Within GGA-PBE, ordered Ga0.25Sc0.75N (P-43m) is found to have a Voigt–Reuss–Hill shear modulus of 46.61 GPa, a Young's modulus (Voigt–Reuss–Hill average) of 126.1 GPa, a C11 of 176.8 GPa, a C12 of 124.9 GPa and a C44 of 68.94 GPa.
Within r²SCAN, FeSr2As2O8 (C2/m) is found to have a largest local spin magnetic moment μ_spin of 3.670 Bohr magnetons.
Within PBE+rVV10L, a two-dimensional structure of MoTaSe4 (isotropic in-plane strain of -2.4%) is found to have a calculated bandgap energy of 0.00 eV.
Within GGA-PBE, NiPtCo2Fe4 (C2/m) (+2% isotropic strain within the (001) plane) is found to have a D(E) averaged from about 0.2 eV below to about 0.2 eV above EF of 0.957 states/eV per atom, a near-EF spin polarization of -66.63 %, a largest local spin magnetic moment μ_spin of 2.690 Bohr magnetons, an E_strain of 11.04 meV per atom and an average in-plane normal stress (+ tensile, − compressive) of 6.843 GPa.
Within HSE06@PBE, a sheet of AlSb is found to have a valence band maximum below the vacuum level of 5.34 eV.
SiC2 (P-3m1) was studied in GFN1-xTB (tight binding), where its volume equals 9.4 Å³ per atom.
As measured, WSSe (R3m) has an optical gap of 1.84 eV (film, 1 layer, photoluminescence band centre). Within GW (G0W0@PBE), WSSe (R3m) (+1.5% biaxial (0001) strain at constant perpendicular cell length) is found to have a calculated bandgap energy of 1.24 eV.
Within PBE+D3(BJ), In4TeSeS2 (P3m1) (-1.5% biaxial strain in the (0001) plane) is found to have an E_strain of 3.119 meV per atom and an average in-plane normal stress (+ tensile, − compressive) of -1.173 GPa.
Ta3NbC4 (P2/c) was studied in SevenNet-l3i5 (machine-learned potential), where its aggregate shear-wave velocity VS equals 3.554 km s⁻¹ and its Debye temperature (elastic) equals 525.7 K.
Sn5SiGe6 (P31m) (+1% biaxial strain in the (0001) plane) was studied in PET-OMat-S (machine-learned potential), where its E_strain equals 2.114 meV per atom and its average in-plane normal stress (+ tensile, − compressive) equals 1.157 GPa.
CdPbI4 (P3m1) was studied in r2SCAN+rVV10 (remark: without LO-TO splitting), where its ω_max(Γ) equals 139 1/cm.
Within optB88-vdW, Hf2N2ClBr (Pmm2) is found to have a volume of 19.9 Å³ per atom.
Within GGA-PBE, Ni2CoIrSi4 (Pm) (-3% isotropic strain within the (001) plane) is found to have a volume of 12.4 Å³ per atom.
Within GGA-PBEsol, ordered Sn0.75Si0.25O2 (C2/m) is found to have a hole effective mass (harmonic mean over directions) of 1.481 m_e.
BiSeBr (Pnma) was studied in PBE+D3(BJ), where its longest Br–X distance (X = first-shell neighbor) equals 3.073 Å.
Experiment gives WSi2 (I4/mmm) a volume of 13.48 Å³/atom (diffraction). hexagonal WSi2 (P6222) was studied in WC, where its volume equals 13.4 Å³ per atom.
In experiments on Mg0.25Zn0.75S (alloy, P63mc), the band gap is 3.95 eV (film, 300 K, optical transmission). ordered Mg0.25Zn0.75S (P3m1) was studied in HSE, where its calculated direct band gap equals 3.584 eV.
Within HSE06@PBE, PbMg7Se6Te2 (Amm2) (+1.2% [001] uniaxial strain) is found to have a calculated bandgap energy of 2.37 eV.
A sheet of CoPS3 was studied in GGA-PBE, where its magnetization M equals 0.04 μ_B/atom.
Within SevenNet-0 (machine-learned potential), ordered Ba0.5Sr0.5ZrO3 (Cmmm) is found to have a total-energy difference E − E_Amm2 of -4.70 meV per atom.
ordered Ga0.75Al0.25As (P3m1) (+2.4% [0001] uniaxial strain) was studied in GFN1-xTB (tight binding), where its volume equals 23.8 Å³ per atom.
Within GGA-PBE, Zn2SiO4 (I-42d) (-0.75% biaxial strain in the (001) plane) is found to have an E_strain of 0.642 meV per atom and an average in-plane normal stress (+ tensile, − compressive) of -1.012 GPa.
Co10YLa (Pmmm) was studied in GGA-PBE, where its largest local spin magnetic moment μ_spin equals 1.550 Bohr magnetons.
ordered CdI1.5Cl0.5 (R-3m) (-0.8% isotropic strain within the (0001) plane) was studied in r2SCAN+D3(BJ), where its CBM effective mass equals 0.44 m_e.